{"compound": "Al2O3", "space_group": "R3m", "method": "DFT (LDA)", "remark": "doubtful: it includes the strain energy of another functional's geometry", "formation enthalpy [eV atom⁻¹]": -3.28, "expt.": "Al2O3 (phase not stated): formation enthalpy = -390 kcal/mol"}
{"compound": "Cr2V3W7", "space_group": "#71", "method": "BEEF-vdW", "formation enthalpy [eV atom⁻¹]": -0.04}
{"compound": "Ti2GaSn", "space_group": "I-4m2", "method": "PET-OMat-S (machine-learned potential)", "formation enthalpy [eV atom⁻¹]": -0.36}
{"compound": "BaMg2O3", "space_group": "#71", "method": "DFT (LDA)", "formation enthalpy [eV atom⁻¹]": -2.94}
{"compound": "GaAl2N3", "space_group": "P31m", "method": "DFT-r2SCAN", "formation enthalpy [eV atom⁻¹]": -1.30}
{"compound": "AgGe2SiP4", "space_group": "Fmm2", "method": "DFT-HSE06", "remark": "doubtful: it includes the strain energy of another functional's geometry", "formation enthalpy [eV atom⁻¹]": -0.01}
{"compound": "CuInSTe", "space_group": "#9", "method": "PET-OMAD-S (machine-learned potential)", "formation enthalpy [eV atom⁻¹]": -0.34}
{"compound": "BrO3Rb", "space_group": "#160", "method": "LAK", "formation enthalpy [eV atom⁻¹]": -0.82, "expt.": "formation enthalpy = -367.3 kJ/mol, or -0.7613 eV/atom (298.15 K, National Bureau of Standards evaluation of thermochemical measurements)"}
{"compound": "ordered Mg0.2Cd0.8S", "space_group": "#44", "method": "DFT-PBEsol", "formation enthalpy [eV atom⁻¹]": -0.80}
{"compound": "ordered PbSe0.75S1.25", "space_group": "#8", "method": "DFT-r2SCAN", "formation enthalpy [eV atom⁻¹]": -0.10}
{"compound": "HfRu2Sn2Zr", "space_group": "#115", "method": "DFT-PBEsol", "formation enthalpy [eV atom⁻¹]": -0.32}
{"compound": "At2KRbSe6", "space_group": "#146", "method": "DFT-PBEsol", "formation enthalpy [eV atom⁻¹]": -0.33}
{"compound": "GeP2Pb", "space_group": "#122", "method": "MS0", "formation enthalpy [eV atom⁻¹]": 0.16}
{"compound": "FrTl2NbSe4", "space_group": "I-42m", "method": "PBEsol+SOC", "remark": "doubtful: it includes the strain energy of another functional's geometry", "formation enthalpy [eV atom⁻¹]": -0.66}
{"compound": "O8P2SnSr", "space_group": "#12", "method": "SevenNet-l3i5 (machine-learned potential)", "formation enthalpy [eV atom⁻¹]": -2.36}
{"compound": "Na2TeSOF4", "space_group": "Cm", "method": "r2SCAN+D4", "remark": "doubtful: it includes the strain energy of another functional's geometry", "formation enthalpy [eV atom⁻¹]": -1.95}
{"compound": "Sc3In3Ga2N8", "space_group": "P2/m", "method": "DFT-r2SCAN", "formation enthalpy [eV atom⁻¹]": -0.77}
{"compound": "europium disilicide (EuSi2)", "space_group": "#139", "method": "DFT-HSE06", "formation enthalpy [eV atom⁻¹]": 0.09}
{"compound": "AlAu4", "space_group": "#87", "method": "vdW-DF-cx", "remark": "doubtful: it includes the strain energy of another functional's geometry", "formation enthalpy [eV atom⁻¹]": -0.21}
{"compound": "Au2In3Ag", "space_group": "R3m", "method": "DFT-r2SCAN", "formation enthalpy [eV atom⁻¹]": -0.23}
{"compound": "In2SSb2SeTe4", "space_group": "#8", "method": "DFT (LDA)", "formation enthalpy [eV atom⁻¹]": -0.29}
{"compound": "calcium oxide (CaO)", "space_group": "#63", "method": "DFT (LDA)", "formation enthalpy [eV atom⁻¹]": -3.27, "expt.": "CaO (Fm-3m): formation enthalpy = -635 kJ/mol, or -3.29 eV/atom (298 K, Kubaschewski thermochemical tables)"}
{"compound": "Ba4Bi4InTl3", "space_group": "#8", "method": "PET-OMat-S (machine-learned potential)", "formation enthalpy [eV atom⁻¹]": -0.57}
{"compound": "Au2NiZn3", "space_group": "#123", "method": "DFT-PBEsol", "formation enthalpy [eV atom⁻¹]": -0.23}
{"compound": "CaNi3", "space_group": "#166", "method": "DFT-HSE06", "remark": "doubtful: the cells may be in different spin or electronic states, so their differences needn't come from the stated change", "formation enthalpy [eV atom⁻¹]": 0.06}
{"compound": "silver hexafluoroantimonate (AgSbF6)", "space_group": "#148", "method": "DFT-PBEsol", "formation enthalpy [eV atom⁻¹]": -1.98}
{"compound": "H3Li3P2", "space_group": "#6", "method": "N12", "formation enthalpy [eV atom⁻¹]": -0.23}
{"compound": "ordered SnS0.6Se0.4", "space_group": "#166", "method": "DFT-PBEsol", "formation enthalpy [eV atom⁻¹]": -0.46}
{"compound": "GaInNAs", "space_group": "Pmn21", "method": "DFT (LDA)", "formation enthalpy [eV atom⁻¹]": -0.24}
{"compound": "Ag4CaMgSe8", "space_group": "#82", "method": "DFT-HSE06", "formation enthalpy [eV atom⁻¹]": -0.38}
{"compound": "Y3CoNi2", "space_group": "P4/mmm", "method": "optB86b-vdW", "remark": "doubtful: it includes the strain energy of another functional's geometry", "formation enthalpy [eV atom⁻¹]": -0.33}
{"compound": "Al3AsGaSb3", "space_group": "#160", "method": "r2SCAN+D4+SOC", "remark": "doubtful: it includes the strain energy of another functional's geometry", "formation enthalpy [eV atom⁻¹]": -0.29}